{"formula": "ScSbGe2Se5", "sg": "P3m1", "xc": "PBE+rVV10L", "volume [Å³ per atom]": 24.3}
{"formula": "wurtzite ZnTe", "sg": "P63mc", "xc": "MACE-MPA-0+D3(BJ) (machine-learned potential)", "volume [Å³ per atom]": 28.7, "measured": "volume = 27.59 Å³/atom (diffraction)"}
{"formula": "GeO2 (germanium dioxide)", "sg": "P6422", "xc": "DFT-PBE", "volume [Å³ per atom]": 16.9, "measured": "GeO2 (P42/mnm): volume = 9.22 Å³/atom (diffraction)"}
{"formula": "Ir2SbAsS2", "sg": "P21", "xc": "DFT-PBEsol", "volume [Å³ per atom]": 17.1}
{"formula": "Ca4PSbI2", "sg": "C2/m", "xc": "PET-OMat-S (machine-learned potential)", "volume [Å³ per atom]": 32.7}
{"formula": "MgZr3", "sg": "Pm-3m", "xc": "PET-OMat-S (machine-learned potential)", "volume [Å³ per atom]": 22.4}
{"formula": "Al3GaAs4", "sg": "P-43m", "xc": "PBE+D3(BJ)", "volume [Å³ per atom]": 23.2}
{"formula": "Zr4CN3", "sg": "C2/m", "xc": "MACE-MPA-0 (machine-learned potential)", "volume [Å³ per atom]": 12.5}
{"formula": "rocksalt niobium carbide", "xc": "RPBE", "volume [Å³ per atom]": 11.6, "measured": "volume = 11.16 Å³/atom (diffraction)"}
{"formula": "La2Ni2In", "sg": "P4/mbm", "xc": "DFT-PBEsol", "volume [Å³ per atom]": 21.6}
{"formula": "Ta2NbC3", "sg": "P-3m1", "xc": "DFT-PBEsol", "volume [Å³ per atom]": 11.0}
{"formula": "Co2Pd", "sg": "P-3m1", "xc": "MACE-MPA-0 (machine-learned potential)", "volume [Å³ per atom]": 12.7}
{"formula": "Cs3Cd2PbF9", "sg": "P-3m1", "xc": "DFT-PBEsol", "volume [Å³ per atom]": 19.2}
{"formula": "Ti3Pt3GeSi2", "sg": "P-62m", "xc": "PET-OMat-S (machine-learned potential)", "volume [Å³ per atom]": 15.4}
{"formula": "SrMgHfTiO6", "sg": "Pmm2", "xc": "SevenNet-l3i5 (machine-learned potential)", "volume [Å³ per atom]": 13.6}
{"formula": "Cd8Te6SeS", "sg": "F-43m", "xc": "DFT-PBE", "volume [Å³ per atom]": 34.5}
{"formula": "Au2Hg6SO3", "sg": "Pmm2", "xc": "PBE+D3(BJ)", "volume [Å³ per atom]": 20.6}
{"formula": "auricupride (Cu3Au)", "xc": "DFT-PBE", "volume [Å³ per atom]": 13.7, "measured": "volume = 13.08 Å³/atom (diffraction)"}
{"formula": "Hf2ZrS4Se2", "sg": "C2/m", "xc": "DFT (LDA)", "volume [Å³ per atom]": 21.9}
{"formula": "LiScO2 (lithium scandate)", "sg": "P41212", "xc": "DFT-PBEsol", "volume [Å³ per atom]": 12.8}
{"formula": "GaB3SbP3", "sg": "R3m", "xc": "DFT-PBEsol", "volume [Å³ per atom]": 15.0}
{"formula": "gamma-germanium nitride", "xc": "DFT-PBEsol", "volume [Å³ per atom]": 10.0}
{"formula": "MgSnAs2", "sg": "R3m", "xc": "DFT-PBE", "volume [Å³ per atom]": 28.6}
{"formula": "LiAg2Br3", "sg": "Cmmm", "xc": "PET-OMat-S (machine-learned potential)", "volume [Å³ per atom]": 24.1}